Q: What does hybrid DFT (HSE06) give for the point defect P_As (site 2 of 2) in a sheet of As2S2Se (1 in 8)?
A: The calculated max. energy gap near EF is 2.906 eV and the calculated energy gap between occupied and unoccupied states is 2.906 eV.

Task: estimate the MN15 result for the neutral point defect V_O (site 3 of 4) in tetragonal ordered Mg0.875Zn0.125O in P4/mmm (32-atom cell).
Answer: calculated max. energy gap near EF 4.104 eV and calculated energy gap between occupied and unoccupied states 4.104 eV

Q: What does hybrid DFT (HSE06) give for Cu substituting for Sn in LiNbO3-type ZnSnO3 in R3c (1 in 8) (remark: doubtful)?
A: The calculated max. energy gap near EF is 1.960 eV.
As measured, undoped ZnSnO3 (R3c) has a band gap of 3.4 eV.

Q: What does DFT-PBEsol give for the neutral point defect V_In (site 2 of 3) in monoclinic ScCu4In3O8 in P2/m (32-atom cell)?
A: The calculated max. energy gap near EF is 0.867 eV and the calculated energy gap between occupied and unoccupied states is 0.000 eV.

Q: What does hybrid DFT (HSE06) give for a neutral Pb vacancy (next to 3 S and 3 Te) in Pb4CdSTe4 in P-1 (30-atom cell)?
A: The calculated max. energy gap near EF is 1.240 eV and the calculated energy gap between occupied and unoccupied states is 0.000 eV.

Q: What does B3PW91 give for the point defect Pt_Al (6-fold site) in sillimanite (Al2SiO5) (1 in 8)?
A: The calculated max. energy gap near EF is 2.902 eV, the calculated energy gap between occupied and unoccupied states is 2.902 eV, the total spin magnetic moment of the cell is 1 μB and the maximum atom-resolved spin moment is 0.681 μB.
As measured, undoped Al2SiO5 (Pnma) has a band gap of 9.1 eV (single crystal, XPS valence edge plus core-level electron energy loss onset).

Task: estimate the HSE06+D3(BJ) result for the point defect Cl_S (site 4 of 5) in monoclinic ordered W0.75Mo0.25S1.25Te0.75 in Pm (1 in 10) (remark: doubtful).
Answer: calculated max. energy gap near EF 0.563 eV, total spin magnetic moment of the cell 1 μB and maximum atom-resolved spin moment 0.356 μB

Q: What does DD-r²SCANH give for tetragonal RbNbAsO5Cl in P4/nmm?
A: The calculated max. energy gap near EF is 6.699 eV and the calculated energy gap between occupied and unoccupied states is 6.699 eV.

Q: What does hybrid DFT (HSE06) give for the neutral point defect C_i in monoclinic RbC3O3 in C2/m (28-atom cell) (remark: doubtful)?
A: The calculated max. energy gap near EF is 0.910 eV.

Q: What does hybrid DFT (HSE06) give for Mg substituting for Sn in SnS2 in Fd-3m (25% Mg)?
A: The calculated max. energy gap near EF is 1.755 eV and the calculated energy gap between occupied and unoccupied states is 0.000 eV.
When SnS2 (P-3m1) is measured, the band gap is 2.1 eV (n-type).

Q: What does hybrid DFT (HSE06) give for tetragonal CdZn2SSe2 in I-4m2?
A: The calculated max. energy gap near EF is 2.141 eV and the calculated energy gap between occupied and unoccupied states is 2.141 eV.

Task: estimate the vdW-DF3-opt1 result for monoclinic ordered Ga0.5Al0.5BP2 in Cm.
Answer: calculated max. energy gap near EF 0.654 eV and calculated energy gap between occupied and unoccupied states 0.654 eV

Task: estimate the hybrid DFT (HSE06) result for NaBH3 in P-1.
Answer: calculated max. energy gap near EF 5.866 eV and calculated energy gap between occupied and unoccupied states 5.866 eV

Q: What does DFT-PBEsol give for AgInSe2O8 in C2/m?
A: The calculated max. energy gap near EF is 0.674 eV and the calculated energy gap between occupied and unoccupied states is 0.674 eV.

Task: estimate the HISS result for the point defect Bi_Se (site 1 of 3) in orthorhombic Ag3PSe4 in Pmn2_1 (1 in 16).
Answer: calculated max. energy gap near EF 0.833 eV, calculated energy gap between occupied and unoccupied states 0.833 eV, total spin magnetic moment of the cell 1 μB and maximum atom-resolved spin moment 0.283 μB

Q: What does HSEsol give for the point defect Mn_Co (site 1 of 2) in monoclinic YCo3O6 in C2/m (1 in 9) (remark: doubtful)?
A: The calculated max. energy gap near EF is 2.433 eV.

Task: estimate the EV93 result for rhombohedral Mg2ZrSnO6 in R3.
Answer: calculated max. energy gap near EF 4.524 eV and calculated energy gap between occupied and unoccupied states 4.524 eV

Task: estimate the DFT (r2SCAN) result for the point defect Sb_Hg (site 2 of 4) in monoclinic Cd3Hg4Te7 in Cm (1 in 8).
Answer: calculated max. energy gap near EF 0.391 eV and calculated energy gap between occupied and unoccupied states 0.000 eV

Task: estimate the hybrid DFT (HSE06) result for rhombohedral Ga7As5Sb2 in R3m.
Answer: calculated max. energy gap near EF 0.377 eV and calculated energy gap between occupied and unoccupied states 0.377 eV

Task: estimate the hybrid DFT (HSE06) result for a neutral Ni vacancy in Li3SbNi2O6 in C2/m (36-atom cell) (remark: doubtful).
Answer: calculated max. energy gap near EF 1.200 eV

Q: What does PBE0-1/3 give for InGa5AsSb5 in P3m1?
A: The calculated max. energy gap near EF is 0.991 eV and the calculated energy gap between occupied and unoccupied states is 0.991 eV.

Q: What does r²SCAN+D3(BJ) give for the point defect B_Ge in orthorhombic CuGeO3 (1 in 8) (remark: not the ground state)?
A: The calculated max. energy gap near EF is 0.703 eV and the calculated energy gap between occupied and unoccupied states is 0.000 eV.
Experimentally, undoped CuGeO3 (Pmma) has an optical gap of 3.5 eV (roughly, at an unstated temperature, from the absorption edge).

Q: What does B3LYP give for the neutral point defect V_S (site 5 of 5) in monoclinic ordered SnPtS3.5Te0.5 in Cm (24-atom cell)?
A: The calculated max. energy gap near EF is 0.989 eV and the calculated energy gap between occupied and unoccupied states is 0.989 eV.

Task: estimate the hybrid DFT (HSE06) result for the point defect In_Al (next to 3 As and 1 Sb) in rhombohedral ordered Ga0.4Al0.6As0.4Sb0.6 in R3m (1 in 12).
Answer: calculated max. energy gap near EF 0.445 eV and calculated energy gap between occupied and unoccupied states 0.445 eV